Computed values

| crystal | space group | system | functional | remark | result | observed |
|---|---|---|---|---|---|---|
| Mg3RhAg2 | P-3m1 | neutral Mg-on-Rh antisite, 48-atom cell | r2SCAN | - | density of states within about 0.4 eV of the Fermi level 0.317 states/eV per atom | - |
| CrLaF6(001) surface | Fm-3m, cubic | thickness t = 8.4 Å | PBEsol+U | - | largest spin moment on one atom 2.803 μB | - |
| HfTiMoPd | P4mm | (110) surface, 9.1 Å film | r2SCAN | - | density of states within about 0.2 eV of the Fermi level 0.932 states/eV per atom | - |
| Y6SiS5 | C2/m | In substituting for Y (site 1 of 2), 1 in 18 | MACE-MPA-0 (machine-learned potential) | - | substitution energy 3.10 eV | - |
| ZnPd2V | P4/mmm, tetragonal | - | HSE12 | - | density of states within about 0.4 eV of the Fermi level 0.372 states/eV per atom | - |
| Ga3Pt4ScLa2 | P-4m2, tetragonal | neutral vacant Pt site (site 3 of 3), periodic cell with 30 atoms | r2SCAN | - | mean outward shift of the defect site's first shell of neighbours 0.012 Å; largest shift of a host atom 0.119 Å | - |
| RhIr4La2Ge3 | C222, orthorhombic | Ag substituting for Ir (site 1 of 3), sublattice concentration 1/12 | r2SCAN | - | lattice constant a 6.007 Å; lattice constant b 6.032 Å; lattice constant c 10.42 Å; mean distance from the doped site to its 4 nearest neighbours 2.618 Å; change in volume per atom 1.012 % | - |
| Zn3Li3Cu8 | C2/m, monoclinic | - | r2SCAN | - | calculated band gap 0.00 eV | - |
| Cu3Au-type Ir3Ta | - | Cd substituting for Ta, sublattice concentration 1/8 | r2SCAN | doubtful | substitution energy 3.53 eV | - |
| Al4GaPt(110) surface | I41/amd, tetragonal | thickness t = 8.4 Å | LDA | - | work function 4.49 eV | - |
| HfS3 | P21/m | Rh substituting for Hf, 1 in 8 | rVV10 | - | net spin moment of the cell 0.989 μB; largest spin moment on one atom 0.134 μB | - |
| monoclinic barium magnesium disilicate | - | - | HSE06 | - | lattice constant a 8.432 Å; lattice constant b 10.76 Å; lattice constant c 8.469 Å | a = 8.417, b = 10.719, c = 8.45 Å (X-ray powder diffraction, on the paper's own axes) |
| Cu2AgAsSe2S2 | Fmm2, orthorhombic | - | LC-ωPBE | - | calculated band gap 5.56 eV | - |
| NaZr2AsTe2 | R-3m | (11-20) surface, 4.0 Å film | HSE06 | doubtful: this k-mesh is coarse for a metal | electron affinity 3.96 eV | - |
| Mg3HfZr2Ni3 | Amm2 | - | r2SCAN | - | volume 17.1 Å³ per atom | - |
| Hg2SeTe(100) surface | P-4m2, tetragonal | thickness t = 15.7 Å | r2SCAN | - | mean distance to the nearest neighbour 2.702 Å; distance between the film's outermost nuclei 14.14 Å; shortest distance between two atoms 2.598 Å | - |
| In5HfLu2 | Cmmm, orthorhombic | - | PBEsol | - | volume 22.7 Å³ per atom | - |
| ZrTeSe4 | C2/m, monoclinic | neutral vacant Te site, 36-atom simulation cell, with respect to the elemental phases | SevenNet-l3i5+D3(BJ) (machine-learned potential) | doubtful: the cell, or its vacuum, may be too small for this result | formation energy 1.11 eV | - |
| lanthanum iodide | Cmcm, orthorhombic | - | HISS | - | calculated band gap 2.97 eV | band gap 3.3 eV |
| Hf4GePN2 | P-6m2, hexagonal | neutral He interstitial, periodic cell with 32 atoms | PBEsol | - | density of states within about 0.4 eV of the Fermi level 0.312 states/eV per atom | - |
| Al3GaInAs5(010) surface | Cm, monoclinic | thickness t = 4.1 Å | HSE06 | - | calculated smallest direct gap 2.626 eV | - |
| PdMnSrAs2(100) surface | I-4m2, tetragonal | thickness t = 4.2 Å | LDA+SOC | - | electron affinity 4.63 eV | - |
| ZnCu2Au(100) surface | I-4m2, tetragonal | thickness t = 9.4 Å | PBEsol | doubtful | density of states within about 0.2 eV of the Fermi level 0.261 states/eV per atom | - |
| MnMgSi(100) surface | P4/nmm, tetragonal | thickness t = 7.6 Å | HSE06 | doubtful: it includes the strain energy of another functional's geometry | surface energy 1.20 J/m² | - |
| WNbSe3Te | P3m1, trigonal | neutral vacant Se site (site 2 of 6), periodic cell with 48 atoms | rVV10 | - | density of states within about 0.4 eV of the Fermi level 0.568 states/eV per atom | - |
| Al2Co3Ti5(110) surface | P4/mmm, tetragonal | thickness t = 8.1 Å | PBEsol+DMFT | - | calculated band gap 0.00 eV | - |
| Al5PSb4 | I-4, tetragonal | neutral Sb-on-Al antisite (next to 4 Sb), 40-atom simulation cell, with respect to the elemental phases | PBEsol | - | formation energy 1.71 eV | - |
| Ge2HfTiO6 | R3m, rhombohedral | - | HSE06 | - | calculated smallest direct gap 3.720 eV; hole mass (harmonic mean over directions) 1.613 m_e | - |
| Sn2IrRhBa(100) surface | I-4m2, tetragonal | thickness t = 4.4 Å | PBEsol | - | density of states within about 0.2 eV of the Fermi level 0.812 states/eV per atom | - |
| Co5Fe(110) surface | P4/mmm, tetragonal | thickness t = 5.2 Å | HSE06 | doubtful: the cells may be in different spin or electronic states, so their differences needn't come from the stated change | density of states within about 0.2 eV of the Fermi level 0.288 states/eV per atom; spin polarisation near the Fermi level -17.13 %; largest spin moment on one atom 3.343 μB | - |
| Pt5Rh2(001) surface | C2/m, monoclinic | thickness t = 12.2 Å | PBEsol | - | surface energy 2.45 J/m² | - |
| ThCrS3 | Pnma | (001) surface, 11.7 Å film | SevenNet-0 (machine-learned potential) | not the ground state | surface energy 0.57 J/m² | - |